Calculated properties

Calculations on zinc zirconate (ZnZrO3) (R3c) (on the lattice of ZnTiO3) with HSE06 hybrid DFT yield a calculated smallest direct gap of 6.185 eV.
With PET-OMat-S (machine-learned potential), we obtain for InGeP (R3m) a shear modulus (Hill average) of 17.70 GPa, a Young's modulus (Hill average) of 44.96 GPa, an elastic constant C11 of 76.40 GPa, an elastic constant C12 of 21.87 GPa, an elastic constant C13 of 14.73 GPa and an elastic constant C33 of 47.56 GPa.
With v2-sregTM, we obtain for Np (P4/nmm) (remark: doubtful) a mean Fermi velocity of 2.186 10⁵ m/s.
With BLYP, we obtain for Ir3Au2 (R-3m) a density of states within about 0.2 eV of the Fermi level of 1.040 states/eV per atom.
Calculations on BaSrCa2Bi2O (I4mm) with r2SCAN meta-GGA yield a calculated band gap of 0.96 eV.
With PET-OMat-S (machine-learned potential), we obtain for Fe4Ir2GaSi (P-4m2) a shear modulus (Hill average) of 70.15 GPa, a Young's modulus (Hill average) of 186.7 GPa, an elastic constant C11 of 302.3 GPa, an elastic constant C12 of 90.31 GPa, an elastic constant C13 of 160.4 GPa and an elastic constant C33 of 229.1 GPa.
Calculations on Sc4AsTeSe3 (P1) (P1 order) with r2SCAN+SOC yield a density of states within about 0.4 eV of the Fermi level of 0.352 states/eV per atom.
Calculations on PdZrF6 (R-3) (at 1.5 GPa) with r2SCAN meta-GGA yield a density of states within about 0.2 eV of the Fermi level of 1.090 states/eV per atom.
With PBEsol+SOC, we obtain for Fe2Ga3 (P-3m1) a net magnetic moment of 0.73 μB/atom.
With DFT (PBEsol), we obtain for Dy3Zn3Si2Ge (P-62m) a calculated band gap of 0.00 eV.
With HSE06 hybrid DFT, we obtain for Hf3TiO2 (C2/m) a volume of 14.5 Å³/atom.
With LDA (VWN), we obtain for CoPd2 (Cmcm) a density of states within about 0.2 eV of the Fermi level of 1.139 states/eV per atom, a spin polarisation near the Fermi level of -68.82 % and a largest spin moment on one atom of 1.979 μB.
With HSE03, we obtain for HfZrIr2Co2In2 (P-4m2) (-0.8% biaxial strain in the (001) plane) a net magnetic moment of 0.26 μB/atom.
With DFT-LDA, we obtain for CoCu (Pm-3m) a net magnetic moment of 0.71 μB/atom.
Calculations on Ba2Bi2O5 (Ima2) (-1.5% biaxial strain in the (001) plane) with DFT (PBEsol) yield an energy relative to the unstrained cell of 3.756 meV/atom and a mean in-plane stress, positive in tension of -2.035 GPa.
Calculations on Ta2Au3 (I4/mmm) (+2% uniaxial strain along [100]) with r2SCAN meta-GGA yield a volume of 17.5 Å³/atom.
Calculations on BaCaZnP2 (Cmc21) with r2SCAN meta-GGA yield a lattice constant a of 4.220 Å, a lattice constant b of 16.86 Å, a lattice constant c of 7.001 Å, a density of 4.063 g/cm³ and a mean distance to the nearest neighbour of 2.709 Å.
Calculations on Sr2Cu2O5 (Pbam) (+1.2% uniaxial strain along [100]) with r2SCAN meta-GGA yield a density of states within about 0.4 eV of the Fermi level of 0.463 states/eV per atom, an energy relative to the unstrained cell of 0.744 meV/atom and a uniaxial stress, positive in tension of 1.658 GPa.
Calculations on Ag5Au2 (C2/m) with r2SCAN meta-GGA yield a volume of 17.4 Å³/atom.
Calculations on Zr6Co4AgAu (I4/mmm) with DFT (PBEsol) yield a volume of 16.7 Å³/atom.
With rVV10, we obtain for C5H8O3 (C2/c) a formation energy of -0.52 eV/atom.
In experiments on TeO2 (paratellurite, P41212), the refractive index is 2.41 (single crystal). With mBJ, we obtain for gamma-TeO2 (P212121) an onset of strong absorption (10 per μm) of 4.404 eV, a reflectance at 589 nm of 11.67 %, a refractive index at 589 nm of 2.038, an extinction coefficient at 589 nm of 0.000, a refractive index at 193 nm of 2.215 and an extinction coefficient at 193 nm of 0.964.
In experiments on LiTaO3 (R3c), the volume is 10.57 Å³/atom (293 K, diffraction). With DFT (PBEsol), we obtain for LiNbO3-type lithium metatantalate a volume of 10.5 Å³/atom.
With DFT (PBEsol), we obtain for Li2RaGeSe4 (I-42m) a mean electron effective mass of 0.39 m_e.
With HSE06 hybrid DFT, we obtain for Sr3Rh7Cu2 (R-3m) a formation energy of -0.21 eV/atom.
With r2SCAN+D3(BJ), we obtain for monoclinic ferrocene (C10H10Fe) (at 1 GPa) a volume of 8.2 Å³/atom.
Calculations on Cu2TiN2 (P-3m1) with HISS yield a volume of 10.1 Å³/atom.
With MACE-MPA-0 (machine-learned potential), we obtain for Zn3InAlSe6 (R3) a formation energy of -0.71 eV/atom.
Calculations on Hf6NO (R-3) with PET-OMat-S (machine-learned potential) yield a volume of 17.4 Å³/atom.
Calculations on niobium(IV) telluride (NbTe2) (P63/mmc) (+2% biaxial strain in the (0001) plane, other dimensions held) with r2SCAN meta-GGA yield a density of states within about 0.4 eV of the Fermi level of 0.667 states/eV per atom.
Calculations on RaMnWO6 (P312) (at 6 GPa) with r2SCAN meta-GGA yield a volume of 14.2 Å³/atom.
Calculations on Rb3NbO4 (I-42m) with r2SCAN meta-GGA yield a hole mass (harmonic mean over directions) of 3.856 m_e.